| formula | symmetry | case | theory | remark | net spin moment [μB per atom] | experiment |
|---|---|---|---|---|---|---|
| TaFeNiAl | F-43m | - | mBEEF | - | 0.50 | - |
| cubic MnZrF6 | - | -1% equibiaxial strain in (001) | DFT-r2SCAN | - | 0.62 | - |
| Cs2KMoF6 | Fm-3m | - | DFT (LDA) | - | 0.30 | - |
| Mn2CoGe | F-43m | -3% biaxial (001) strain at constant perpendicular cell length | DFT-r2SCAN | doubtful: the run may have ended in a false, metastable or unconverged electronic or spin state | 2.12 | unstrained Mn2CoGe (F-43m): saturation moment per atom 0.7475 μB (polycrystal, 5 K, SQUID) |
| Ge2MnTe4 | C2/m | - | MGGAC | - | 0.54 | - |
| cubic SrFeO3 | - | uniaxially strained by +4.5% along [001] | HISS | - | 0.80 | unstrained SrFeO3 (Pm-3m): saturation moment per atom 0.7 μB (in a saturating field, 4 K, pulsed-field magnetization along [111]) |
| CmNi2 | Fd-3m | - | DFT-r2SCAN | - | 0.00 | - |
| EuAuGe | P-6m2 | - | M06-SX | - | 2.32 | - |
| HfNi5 | F-43m | - | DFT-r2SCAN | - | 0.25 | - |
| Zn5NiO6 | C2/m | sheared by +4.5% between the [100] and [010] axes | AM05 | - | 0.17 | - |
| AsCrF6 | R-3 | - | DFT-r2SCAN | - | 0.38 | - |
| ZrVN2 | Pmma | on the lattice of ZrTiN2 | r2SCAN+D3(BJ) | - | 0.32 | - |
| B19 TiAu | - | -3% equibiaxial strain in (100) | DFT-PBEsol | - | 0.14 | - |
| InMnVCl6 | P312 | - | DFT-r2SCAN | - | 0.78 | - |
| PbRuTeO6 | P312 | +2% biaxial (0001) strain at constant perpendicular cell length | LAK | - | 0.22 | - |
| L12 Fe3Pt | Pm-3m | +2.4% biaxial (110) strain at constant perpendicular cell length | DFT-PBEsol | - | 2.12 | unstrained Fe3Pt (Cu3Au type, Pm-3m): saturation moment per atom 2.24 μB (0 K, ordered state) |